{"formula": "Zn2SrNa2S4", "sg": "C2/m, no. 12", "xc": "DFT (r2SCAN)", "hole effective mass along [010] [m₀]": 0.40, "m*_h,a [m₀]": 4.5, "m_h* (⊥ ab plane) [m₀]": 38}
{"formula": "IrHg2Br8", "sg": "C2/m, no. 12", "xc": "r²SCAN+rVV10", "m_h at 18° to the (001) plane normal [m₀]": 2.0, "m_h at 18° to [100] [m₀]": 3.3, "hole effective mass along [010] [m₀]": 6.0}
{"formula": "CuAgCl4", "sg": "C2/c, no. 15", "xc": "r²SCAN+rVV10", "m*_h,a [m₀]": 0.71, "hole effective mass along [010] [m₀]": 4.2}
{"formula": "RbN2H6I", "sg": "C2/c, no. 15", "xc": "r²SCAN+rVV10", "hole effective mass along [010] [m₀]": 2.3, "m_h at 7° to the (001) plane normal [m₀]": 7.5, "m_h at 7° to [100] [m₀]": 16}
{"formula": "C16H12Br2N4O", "sg": "Fdd2, no. 43", "xc": "r²SCAN+rVV10", "hole effective mass along the c axis [m₀]": 2.7, "m*_h,a [m₀]": 12, "hole effective mass along [010] [m₀]": 21}
{"formula": "Zn2HgS3", "sg": "Fdd2, no. 43", "xc": "DFT (r2SCAN)", "m*_h,a [m₀]": 0.62, "hole effective mass along the c axis [m₀]": 0.81, "hole effective mass along [010] [m₀]": 1.2}
{"formula": "CoAl3O6", "sg": "R3", "xc": "r²SCAN+U", "ab-plane hole mass [m₀]": 4.4, "hole effective mass along the c axis [m₀]": 6.1}
{"formula": "AuNa2CsO2", "sg": "Pnnm, no. 58", "xc": "DFT (r2SCAN)", "hole effective mass along [010] [m₀]": 7.2, "m*_h,a [m₀]": 8.1, "hole effective mass along the c axis [m₀]": 12}
{"formula": "BaLa2H8", "sg": "Immm", "xc": "DFT (r2SCAN)", "m*_h,a [m₀]": 0.34, "hole effective mass along the c axis [m₀]": 0.86, "hole effective mass along [010] [m₀]": 1.2}
{"formula": "GeSeS", "sg": "Pmm2", "xc": "r²SCAN+rVV10", "m*_h,a [m₀]": 0.28, "hole effective mass along [010] [m₀]": 1.6}
{"formula": "Ca2O5S", "sg": "C2/m, no. 12", "xc": "DFT (r2SCAN)", "hole effective mass along [010] [m₀]": 0.79, "m_h at 4° to [100] [m₀]": 35}
{"formula": "Zn2SrK2O4", "sg": "C2/m, no. 12", "xc": "DFT (r2SCAN)", "hole effective mass along [010] [m₀]": 4.5, "m_h at 14° to [100] [m₀]": 5.8, "m_h at 14° to the (001) plane normal [m₀]": 12}
{"formula": "ordered Cs0.25Rb0.25Na0.5I", "sg": "P2/m, no. 10", "xc": "r²SCAN+rVV10", "hole effective mass m_h* at 3° to the [101] axis [m₀]": 2.1, "hole effective mass along [010] [m₀]": 3.1, "hole effective mass m_h* at 6° to the [10−1] axis [m₀]": 3.5}
{"formula": "AgTlRbCl6", "sg": "C2, no. 5", "xc": "r²SCAN+rVV10", "hole effective mass along [010] [m₀]": 18, "hole effective mass m_h* at 19° to the [101] axis [m₀]": 27}
{"formula": "BaCaBiBr", "sg": "R-3m", "xc": "r²SCAN+rVV10", "ab-plane hole mass [m₀]": 3.8, "hole effective mass along the c axis [m₀]": 26}
{"formula": "BaReO4F", "sg": "C2/m", "xc": "DFT (r2SCAN)", "m_h at 11° to [100] [m₀]": 7.5, "hole effective mass along [010] [m₀]": 25, "m_h at 11° to the (001) plane normal [m₀]": 32}
{"formula": "NbCoNaSe3", "sg": "P2_1/m, no. 11", "xc": "DFT (r2SCAN)", "hole effective mass along [010] [m₀]": 0.87, "hole effective mass m_h* at 3° to the [101] axis [m₀]": 13, "hole effective mass m_h* at 15° to the [10−1] axis [m₀]": 42}
{"formula": "RbMnP2O8", "sg": "P-1, no. 2", "xc": "r²SCAN+U", "hole effective mass m_h* at 10° to the [01−1] axis [m₀]": 1.8, "hole effective mass m_h* at 20° to the [111] axis [m₀]": 4.8, "hole effective mass m_h* at 22° to the [1−10] axis [m₀]": 7.4}
{"formula": "C8H18Cl2N2O2Zn", "sg": "P-1, no. 2", "xc": "r²SCAN+rVV10", "hole effective mass m_h* at 15° to the [01−1] axis [m₀]": 5.8, "hole effective mass m_h* at 20° to the [111] axis [m₀]": 27, "hole effective mass m_h* at 14° to the [1−10] axis [m₀]": 34}
{"formula": "Tl2RbSbO4", "sg": "Cm, no. 8", "xc": "DFT (r2SCAN)", "hole effective mass at 6° from the a* axis [m₀]": 1.0, "hole effective mass along [010] [m₀]": 3.7, "hole effective mass at 6° from the c axis [m₀]": 8.0}
{"formula": "Mg2Gd3Sb3O14", "sg": "R-3m, no. 166", "xc": "DFT (r2SCAN)", "ab-plane hole mass [m₀]": 3.0, "hole effective mass along the c axis [m₀]": 0.89}
{"formula": "ScAgLi2F6", "sg": "R3, no. 146", "xc": "DFT (r2SCAN)", "ab-plane hole mass [m₀]": 12}
{"formula": "CaSiTeO6", "sg": "P-31c, no. 163", "xc": "DFT (r2SCAN)", "ab-plane hole mass [m₀]": 8.7, "hole effective mass along the c axis [m₀]": 4.5}
{"formula": "C22H44N2O4", "sg": "P-1, no. 2", "xc": "r²SCAN+rVV10", "hole effective mass m_h* at 12° to the [110] axis [m₀]": 1.7, "hole effective mass m_h* at 8° to the [1−10] axis [m₀]": 14}
{"formula": "orthorhombic PbCsBr3", "experiment": "hole mass 0.26 m_e (angle-resolved photoelectron spectroscopy)", "xc": "r²SCAN+rVV10", "hole effective mass along [010] [m₀]": 1.7, "hole effective mass along the c axis [m₀]": 2.2, "m*_h,a [m₀]": 2.4}
{"formula": "C11H17N5O5", "sg": "C2, no. 5", "xc": "r²SCAN+rVV10", "hole effective mass along [010] [m₀]": 4.3, "m*_h,a [m₀]": 7.3}
{"formula": "(C4H6O4)(CH4N2S)2", "sg": "P-1, no. 2", "xc": "r²SCAN+rVV10", "hole effective mass along [101] [m₀]": 1.1, "hole effective mass m_h* at 20° from the b* axis [m₀]": 40}
{"formula": "YTaPt2Sn2", "sg": "Pmn21", "xc": "DFT (r2SCAN)", "m*_h,a [m₀]": 0.44, "hole effective mass along the c axis [m₀]": 0.94, "hole effective mass along [010] [m₀]": 14}
{"formula": "β-SnF2", "sg": "P2_12_12_1, no. 19", "xc": "DFT (r2SCAN)", "hole effective mass along the c axis [m₀]": 1.4, "hole effective mass along [010] [m₀]": 1.6, "m*_h,a [m₀]": 1.8}
{"formula": "GdInO3", "sg": "Pnma", "xc": "DFT (r2SCAN)", "m*_h,a [m₀]": 0.79, "hole effective mass along the c axis [m₀]": 1.6, "hole effective mass along [010] [m₀]": 3.4}
{"formula": "Ag(NH3)2F·2NH3", "sg": "Pnna, no. 52", "xc": "r²SCAN+rVV10", "m*_h,a [m₀]": 0.50, "hole effective mass along [010] [m₀]": 10, "hole effective mass along the c axis [m₀]": 21}
{"formula": "LiSrGdS3", "sg": "C2/m", "xc": "DFT (r2SCAN)", "hole effective mass m_h* at 18° to the [101] axis [m₀]": 0.73, "hole effective mass m_h* at 20° to the [10−1] axis [m₀]": 2.6, "hole effective mass along [010] [m₀]": 5.0}